Calculated properties

cubic PtAg$_4$ in Im$\bar{3}$m, No. 229 was studied in PET-OMat-S (machine-learned potential), where its elastic stiffness constant C$_{11}$ equals 64.26 GPa, its elastic stiffness constant C$_{12}$ equals 69.50 GPa and its elastic stiffness constant C$_{44}$ equals 46.25 GPa.
cubic Ag$_2$AuSn in Fm$\bar{3}$m, No. 225 was studied in MACE-MPA-0 (machine-learned potential), where its elastic stiffness constant C$_{11}$ equals 59.28 GPa, its elastic stiffness constant C$_{12}$ equals 79.69 GPa and its elastic stiffness constant C$_{44}$ equals 26.97 GPa.
Within LDA, tetragonal Mg$_4$Bi$_2$Se in P4/mmm, No. 123 (remark: doubtful: the cell is unstable against strain in DFT) is found to have an elastic stiffness constant C$_{11}$ of 91.21 GPa, an elastic stiffness constant C$_{12}$ of 15.61 GPa, an elastic stiffness constant C$_{13}$ of 15.64 GPa, an elastic stiffness constant C$_{33}$ of 98.99 GPa and an elastic stiffness constant C$_{44}$ of 16.57 GPa.
As measured, unstrained Mg2Ge (Fm-3m) has a C11 of 117.9 GPa, a C12 of 23 GPa (sound velocities) and a C44 of 47 GPa (single crystal, 298 K, adiabatic). Within GGA-PBE, antifluorite Mg$_2$Ge (constrained to the Mg$_2$Si lattice) is found to have an elastic stiffness constant C$_{11}$ of 116.4 GPa, an elastic stiffness constant C$_{12}$ of 26.04 GPa and an elastic stiffness constant C$_{44}$ of -0.75 GPa.
cubic Ti in Im$\bar{3}$m, No. 229 was studied in GGA-PBE (remark: doubtful), where its elastic stiffness constant C$_{11}$ equals 91.91 GPa, its elastic stiffness constant C$_{12}$ equals 113.8 GPa and its elastic stiffness constant C$_{44}$ equals 37.22 GPa.
GeTi in Pm-3m was studied in GGA-PBE (remark: doubtful: the cell is unstable against strain in DFT), where its elastic stiffness constant C$_{11}$ equals -37.66 GPa, its elastic stiffness constant C$_{12}$ equals 187.2 GPa and its elastic stiffness constant C$_{44}$ equals -125.3 GPa.
rhombohedral ordered Sb$_{0.5}$P$_{2.5}$Ga$_{1.5}$Al$_{0.5}$ in R3m, No. 160 was studied in PET-MAD-S 1.6 (machine-learned potential), where its elastic stiffness constant C$_{11}$ equals 115.2 GPa, its elastic stiffness constant C$_{12}$ equals 57.79 GPa, its elastic stiffness constant C$_{13}$ equals 30.65 GPa, its elastic stiffness constant C$_{33}$ equals 123.9 GPa and its elastic stiffness constant C$_{44}$ equals -87.50 GPa.
hexagonal Y$_4$P$_2$O$_3$ in P$\bar{6}$m2, No. 187 was studied in SevenNet-0+D3(BJ) (machine-learned potential), where its elastic stiffness constant C$_{11}$ equals 156.4 GPa, its elastic stiffness constant C$_{12}$ equals 79.68 GPa, its elastic stiffness constant C$_{13}$ equals 75.63 GPa, its elastic stiffness constant C$_{33}$ equals 181.4 GPa and its elastic stiffness constant C$_{44}$ equals -12.62 GPa.
cubic SrHfO$_3$ (under 12 GPa) was studied in GGA-PBE (remark: doubtful), where its elastic stiffness constant C$_{11}$ equals 443.9 GPa.
Within PET-OMAD-S (machine-learned potential), HgAl5 in P-6m2 is found to have an elastic stiffness constant C$_{11}$ of 79.22 GPa, an elastic stiffness constant C$_{12}$ of 89.84 GPa, an elastic stiffness constant C$_{13}$ of 59.44 GPa, an elastic stiffness constant C$_{33}$ of 95.34 GPa and an elastic stiffness constant C$_{44}$ of 5.50 GPa.
Sc2CuSiN4 in P-6m2 was studied in PET-OMAD-S (machine-learned potential), where its elastic stiffness constant C$_{11}$ equals 167.4 GPa, its elastic stiffness constant C$_{12}$ equals 222.5 GPa, its elastic stiffness constant C$_{13}$ equals 145.3 GPa, its elastic stiffness constant C$_{33}$ equals 226.1 GPa and its elastic stiffness constant C$_{44}$ equals 55.99 GPa.
Within SevenNet-l3i5 (machine-learned potential), B2 TaRu in Pm-3m (remark: doubtful: the cell is unstable against strain in DFT) is found to have an elastic stiffness constant C$_{11}$ of 251.4 GPa, an elastic stiffness constant C$_{12}$ of 260.6 GPa and an elastic stiffness constant C$_{44}$ of 73.86 GPa.
rhombohedral SbGaAs$_2$ in R3m, No. 160 was studied in LDA (remark: doubtful: the cell is unstable against strain in DFT), where its elastic stiffness constant C$_{11}$ equals 82.88 GPa, its elastic stiffness constant C$_{12}$ equals 35.67 GPa, its elastic stiffness constant C$_{13}$ equals 17.99 GPa, its elastic stiffness constant C$_{33}$ equals 63.12 GPa and its elastic stiffness constant C$_{44}$ equals -26.62 GPa.
PtGe in F-43m was studied in SevenNet-0 (machine-learned potential), where its elastic stiffness constant C$_{11}$ equals 64.28 GPa, its elastic stiffness constant C$_{12}$ equals 89.31 GPa and its elastic stiffness constant C$_{44}$ equals -18.16 GPa.
Within vdW-DF-C09, cubic Na$_2$O in Pn$\bar{3}$m, No. 224 is found to have an elastic stiffness constant C$_{11}$ of 25.53 GPa, an elastic stiffness constant C$_{12}$ of 32.74 GPa and an elastic stiffness constant C$_{44}$ of 12.98 GPa.
Within MACE-MPA-0 (machine-learned potential), rhombohedral Zn$_2$PI in R$\bar{3}$m, No. 166 is found to have an elastic stiffness constant C$_{11}$ of 84.57 GPa, an elastic stiffness constant C$_{12}$ of 41.23 GPa, an elastic stiffness constant C$_{13}$ of 22.92 GPa, an elastic stiffness constant C$_{33}$ of 81.16 GPa and an elastic stiffness constant C$_{44}$ of -2.44 GPa.